First-principles data

compound, space group, case, experiment, theory, result
Ba2HfZrO6, P4/mmm, -2.4% biaxial strain in the (001) plane, -, r2SCAN meta-GGA, a-axis lattice constant 5.776 angstrom; lattice parameter c 4.241 angstrom; ρ 7.514 g/cc; ⟨dNN⟩ 2.222 angstrom; shortest Zr–neighbor distance in the first coordination shell 2.054 angstrom; longest Zr–X distance (X = first-shell neighbor) 2.120 angstrom
trigonal RbAu3Se2, #164, -, "a = 6.112 Å (single crystal, single-crystal diffraction)", HSE06 hybrid DFT, a-axis lattice constant 6.259 angstrom; ρ 7.224 g/cc; ⟨dNN⟩ 2.676 angstrom